NbRuNiAl [I-4m2], at 8 GPa; HSE06 hybrid DFT (remark: without LO-TO splitting); highest zone-center phonon frequency 362 cm-1
AuCa₂Cu [Fm-3m]; HSE06 hybrid DFT; density of states within about 0.2 eV of the Fermi level 0.688 states/eV per atom; mean Fermi velocity 6.431 10⁵ m/s; shear modulus (Hill average) 18.29 GPa; Young's modulus (Hill average) 47.87 GPa; elastic constant C11 64.73 GPa; elastic constant C12 30.17 GPa
Ge₂SiTa₃Ti₃ [P-62m]; HSE06 hybrid DFT; density of states within about 0.2 eV of the Fermi level 0.398 states/eV per atom
As₃In₇P₂Sb₂ [R3m], uniaxial strain ε = -0.75% along [1-100]; r2SCAN meta-GGA; mean transverse strain 0.235 %
Al₃PtRhRu [Amm2], +3% biaxial (001) strain at constant perpendicular cell length; GGA-PBEsol (remark: without LO-TO splitting); highest zone-center phonon frequency 326 cm-1
Co₄Hf₃V [Im-3m]; PET-OMat-S (machine-learned potential); shear modulus (Hill average) 61.34 GPa; Young's modulus (Hill average) 161.7 GPa; highest zone-centre vibration of the computed cell 187.8 cm⁻¹; energy of mixing from CoV and CoHf in the Pm-3m structure 49.54 meV/atom; Poisson's ratio (Hill average) 0.318; longitudinal speed of sound in a polycrystal 4.486 km/s
MoW₅ [P-3m1]; SevenNet-0 (machine-learned potential); formation energy 0.0 eV/atom
Sc2GeSe [R-3m], +1.12% shear strain between [0001] and [1-100]; SevenNet-l3i5 (machine-learned potential) (remark: without LO-TO splitting); highest zone-center phonon frequency 187 cm-1
As₂AuIn₃Te₂ [P-4m2], at 6 GPa; r2SCAN meta-GGA; lattice constant a 4.288 Å; lattice constant c 12.28 Å; density 6.961 g/cm³; mean distance to the nearest neighbour 2.606 Å; shortest distance from In to its first shell of neighbours 2.580 Å; longest distance from In to its first shell of neighbours 2.741 Å
Po₂Rb₃SeTaTe [Cm]; r2SCAN meta-GGA; mean distance from Se to its nearest neighbour 2.366 Å; mean distance from Te to its nearest neighbour 2.621 Å
Cd₂MgO₃ [P-3m1], +0.75% biaxial strain parallel to (0001); PBEsol+D3(BJ); calculated band gap 0.6 eV
calcium carbonate [C2/m]; GGA-PBEsol; volume 12 Å³/atom; vs experimental value: CaCO3 (R-3c): volume = 12.25 Å³/atom (diffraction)
Ba₃Cl₂N₄Sr [P1]; PET-OMat-S (machine-learned potential); lowest optical phonon at the zone centre (negative if imaginary) 64.40 cm⁻¹
CoNbSi [F-43m], uniaxial strain ε = +4.5% along [111]; GGA-PBEsol (remark: doubtful); static dielectric constant 35
FeNiCu2 [I-4m2]; MS-B86bl; formation energy 0.0 eV/atom
AlIn5P6 [P-31m]; GGA-PBEsol; density of states within about 0.4 eV of the Fermi level 0.355 states/eV per atom; shear modulus (Hill average) 29.90 GPa; Young's modulus (Hill average) 80.35 GPa; highest zone-centre vibration of the computed cell 273.5 cm⁻¹; Poisson's ratio (Hill average) 0.344; longitudinal speed of sound in a polycrystal 4.790 km/s
MgRu₄Zr [F-43m], +2% biaxial strain parallel to (001); r2SCAN meta-GGA; density of states within about 0.2 eV of the Fermi level 1.055 states/eV per atom; energy relative to the unstrained cell 5.141 meV/atom; mean in-plane stress, positive in tension 2.709 GPa
CuInSn₂ [P4/mmm], same cell size and shape as Ag₂CuIn; PET-OMat-S (machine-learned potential); lowest optical phonon at the zone centre (negative if imaginary) 56.55 cm⁻¹
CuMo₂Rh [P4/mmm], same cell size and shape as Mo₂IrRh; GGA-PBEsol; resistivity from phonons at 300 K (in the basal plane) 33.62 μΩ cm; resistivity from phonons at 300 K (along c) 37.81 μΩ cm; electron-phonon coupling constant λ 1.312; electrons' mean free path at 300 K 2.631 nm
CIrPdY₂ [P4/mmm]; PET-OMat-S (machine-learned potential); volume 19 Å³/atom
CdHgTe₄Zn₂ [P-42m]; PBEsol+D3(BJ); formation energy -0.2 eV/atom
MoTa₄ [R-3m], uniaxial strain ∥ [11-20]: +2.25%, transverse dimensions constant; HSE06 hybrid DFT; calculated band gap 0.0 eV
Ga3AlN3As [P3m1], +2.4% shear strain between [1-100] and [11-20]; r²SCAN+SOC; calculated band gap 0.0 eV
As₂Ga₃InSb₂ [Pm]; HSE06 hybrid DFT; energy of mixing from InGa3Sb4 and InGa3As4 in the Pm structure 28.88 meV/atom
CdMnSn [P4/nmm]; TASK (remark: not the ground state); density of states within about 0.4 eV of the Fermi level 0.434 states/eV per atom; largest spin moment on one atom 4.179 μB
CdH₅Rb₃ [I4/mcm], +2.4% biaxial strain parallel to (001); GGA-PBEsol; volume 21 Å³/atom
ScSrTe₄Y [P2/m], +0.8% biaxial strain parallel to (001); HSE06 hybrid DFT; calculated band gap 1.3 eV
Pt3TeSe5 [P3m1]; r2SCAN meta-GGA; density of states within about 0.2 eV of the Fermi level 0.259 states/eV per atom
tellurium trioxide [R-3c], uniaxial strain ε = -1.6% along [0001]; GGA-PBEsol; energy relative to the unstrained cell 1.665 meV/atom; uniaxial stress, positive in tension -2.755 GPa
K₂Rb₂SSe [P4mm]; AK13; median energy of the optical transitions 8.172 eV
lithium orthoniobate [I4/mmm], +0.75% biaxial strain parallel to (110); PET-OMat-S+D3(BJ) (machine-learned potential); volume 9 Å³/atom; vs experimental value: unstrained Li3NbO4 (C2/m): volume = 9.48 Å³/atom (300 K, diffraction)
AsCd₂Li₂P [R3m]; r2SCAN meta-GGA; density 4.832 g/cm³; mean distance to the nearest neighbour 2.657 Å; lattice constant a 4.376 Å; lattice constant c 21.43 Å; mean distance from the As site to its 8 nearest neighbours 2.698 Å